{"formula": "stannite-type Cu2ZnSnSe4", "xc": "r²SCAN+rVV10", "volume per atom [Å^3/atom]": 23, "lab value": "volume 22.93 Å³/atom (diffraction)"}
{"formula": "hP12-WB2", "sg": "P63/mmc", "xc": "r²SCAN+D3", "volume per atom [Å^3/atom]": 9, "lab value": "volume 8.91 Å³/atom (diffraction)"}
{"formula": "orthorhombic LaFeO3", "sg": "Pnma", "xc": "LAK", "volume per atom [Å^3/atom]": 12, "lab value": "volume 12.10 Å³/atom (50 K, diffraction)"}
{"formula": "cubic BaTiO3", "xc": "PBE+D3", "volume per atom [Å^3/atom]": 13, "lab value": "volume 13.61 Å³/atom (diffraction)"}
{"formula": "monoclinic GaTe", "sg": "C2/m", "xc": "OFR2", "volume per atom [Å^3/atom]": 30, "lab value": "volume 29.94 Å³/atom (diffraction)"}
{"formula": "orthorhombic CaZn2", "sg": "Imma, orthorhombic", "xc": "MS2", "volume per atom [Å^3/atom]": 20}
{"formula": "rhombohedral BiI3", "sg": "R-3", "xc": "MS2", "volume per atom [Å^3/atom]": 47, "lab value": "volume 42.23 Å³/atom (diffraction)"}
{"formula": "triclinic K2B4O7", "sg": "P-1, triclinic", "xc": "SCAN", "volume per atom [Å^3/atom]": 12, "lab value": "volume 11.92 Å³/atom (diffraction)"}
{"formula": "CaMgSi", "sg": "Pnma", "xc": "GGA-PBE", "volume per atom [Å^3/atom]": 23, "lab value": "volume 22.68 Å³/atom (100 K, diffraction)"}
{"formula": "Heusler Pd2HfIn", "xc": "HSE06+D3", "volume per atom [Å^3/atom]": 17}
{"formula": "Sm4GaSbS9", "sg": "Aea2", "xc": "rVV10", "volume per atom [Å^3/atom]": 23, "lab value": "volume 22.52 Å³/atom (293 K, diffraction)"}
{"formula": "hexagonal MnPtGa", "sg": "P63/mmc", "xc": "r²SCAN+D4", "volume per atom [Å^3/atom]": 15, "lab value": "volume 15.08 Å³/atom (diffraction)"}